First-principles data

Compound & Space group & System & measured & Method & Remark & Result \\
\hline
HgPbSTe & R3m & lattice fixed to that of CdPbSTe & - & WC & - & computed VBM–CBM gap 0.00 eV \\
Ga$_2$SeS & P6$_3$mc & under biaxial strain of -1.5% in the (0001) plane, other dimensions fixed & - & r2SCAN+D3(BJ) & - & direction-averaged hole mass m$_h$ (harmonic mean) 0.402 m0; elastic strain energy 5.319 meV atom⁻¹; mean in-plane stress σ$_∥$ (positive = tensile) -2.325 GPa \\
ZnHgI$_4$ & P$\bar{4}$m2 & - & - & PBE+D3(BJ) & - & c$_{13}$ 10.27 GPa; c$_{33}$ 16.55 GPa; c$_{44}$ 6.23 GPa \\
HfP$_2$S$_6$ & Fdd2 & under biaxial strain of -1% in the (001) plane & - & DFT (PBEsol) & - & computed VBM–CBM gap 2.29 eV \\
Ti2NBr & P-6m2 & +1% biaxial strain in the (0001) plane & - & DFT (PBEsol) & - & perpendicular strain ε$_⊥$ along the (0001) normal -0.377 % \\
L12 Pt$_3$Ag & - & - & - & PET-OMAD-S (machine-learned potential) & - & longitudinal sound speed in the polycrystalline material 4.025 km s⁻¹; S-wave velocity of the polycrystalline material 1.854 km s⁻¹; Debye temperature derived from elastic moduli 250.8 K \\
rock-salt LuS & Fm-3m & - & formation enthalpy = -416.6 kJ/mol, or -2.159 eV/atom (powder, 298 K, Knudsen effusion mass spectrometry with Gibbs-Duhem integration) & RPBE & - & ΔE$_f$ -1.74 eV/atom \\
NaCl-type LaS & - & - & volume = 24.24 Å³/atom (diffraction) & DFT (PBE) & - & average volume per atom 25.6 A^3/atom \\
ZrTaTi$_2$Si$_4$ & Pmmm & - & - & DFT-LDA & - & near-Fermi-level density of states (DOS, window half-width ≈ 0.2 eV) 0.522 states/eV per atom \\
FeNbTe$_4$ & Pm & under biaxial strain of +3% in the (001) plane, other dimensions fixed & - & rev-vdW-DF2 & - & ⟨d$_{NN}$⟩ 2.670 Å; minimum first-shell coordination distance d$_{min}$ of Fe 2.494 Å; distance from Fe to its farthest first-shell neighbor 3.192 Å \\
Ti$_3$Ni$_3$GeSi$_2$ & P$\bar{6}$ & - & - & PW91 & - & computed VBM–CBM gap 0.00 eV \\
Si$_2$GeSn & P3m1 & uniaxial ε_[0001] = +1.5%, ε$_⊥$ = 0 & - & GFN1-xTB (tight binding) & - & elastic strain energy 2.365 meV atom⁻¹; σ (uniaxial, tension positive) 1.977 GPa \\
Ru$_{11}$Rh & Amm2 & under biaxial strain of +1.2% in the (010) plane & - & PET-OMat-S (machine-learned potential) & - & elastic strain energy 7.861 meV atom⁻¹; mean in-plane stress σ$_∥$ (positive = tensile) 7.357 GPa \\
TiO2(B) & C2/m & -1.5% uniaxial strain along [010] & - & Buckingham (force field) & - & elastic strain energy 2.568 meV atom⁻¹; σ (uniaxial, tension positive) -4.630 GPa \\
SrCaMn$_2$Bi$_4$ & P4mm & - & - & DFT (PBEsol) & not the ground state & magnetization M 0.99 μ_B/atom \\
PtNi$_3$Si$_4$ & R3 & under biaxial strain of -4.5% in the (0001) plane & - & r2SCAN meta-GGA & - & computed VBM–CBM gap 0.00 eV \\
NbMoS2Se2 & P-6m2 & - & - & GFN1-xTB (tight binding) & - & average volume per atom 17.6 A^3/atom \\
AlB$_7$N$_8$ & Imm2 & at 4 GPa & - & PBE+D3(BJ) & - & distance from Al to its farthest first-shell neighbor 1.634 Å; volume strain ε$_V$ -8.681 % \\
AlB$_5$N$_6$ & Amm2 & - & - & MACE-MPA-0 (machine-learned potential) & doubtful: it includes the strain energy of another functional's geometry & ΔE$_f$ -1.06 eV/atom \\
ZrN & P6$_3$/mmc & under biaxial strain of +3% in the (0001) plane & - & optB88-vdW & - & near-Fermi-level density of states (DOS, window half-width ≈ 0.2 eV) 0.248 states/eV per atom \\
CoZnCr$_4$O$_8$ & F$\bar{4}$3m & - & - & r2SCAN meta-GGA & - & average volume per atom 10.4 A^3/atom \\
Sn$_4$CdS$_5$ & I$\bar{4}$m2 & - & - & DFT (PBEsol) & - & average volume per atom 30.0 A^3/atom \\
Ni$_2$PCl & P$\bar{4}$m2 & under biaxial strain of +1.6% in the (110) plane & - & AM05 & - & computed VBM–CBM gap 0.00 eV \\
Mo$_2$S$_3$Se & Pmn2$_1$ & under biaxial strain of -1.5% in the (010) plane & Mo2S3Se (alloy, P63/mmc): optical gap = 1.79 eV (1 layer, photoluminescence) & HSE06@PBE & - & computed VBM–CBM gap 1.27 eV \\
BiAsTe2 & P3m1 & - & - & MACE-MPA-0+D3(BJ) (machine-learned potential) & - & ΔE$_f$ -0.10 eV/atom \\
Si$_3$Ge$_5$ & Cm & under biaxial strain of +1% in the (001) plane & - & r2SCAN meta-GGA & - & average volume per atom 22.0 A^3/atom \\
LaY$_4$N$_5$ & R$\bar{3}$m & - & - & SevenNet-0 (machine-learned potential) & - & ΔE$_f$ -1.64 eV/atom \\
Ru$_4$GeSi$_3$ & R3 & under biaxial strain of -4.5% in the (0001) plane, other dimensions fixed & - & r2SCAN meta-GGA & - & ⟨d$_{NN}$⟩ 2.351 Å; minimum first-shell coordination distance d$_{min}$ of Ge 2.440 Å; distance from Ge to its farthest first-shell neighbor 2.882 Å \\
HfVSi$_2$ & Pmmm & - & - & r2SCAN meta-GGA & - & average volume per atom 15.1 A^3/atom \\
MgBiSbSe$_4$ & C2/m & uniaxial ε_[100] = +2%, ε$_⊥$ = 0 & - & DFT (PBE) & - & computed minimum vertical band gap 1.122 eV \\
Pd$_4$Se$_3$S$_5$ & R3 & under biaxial strain of -0.8% in the (0001) plane & - & DFT (PBE) & - & average volume per atom 18.8 A^3/atom \\
CaGa & Cmcm & - & - & PET-OMat-S (machine-learned potential) & - & ΔE$_f$ -0.46 eV/atom \\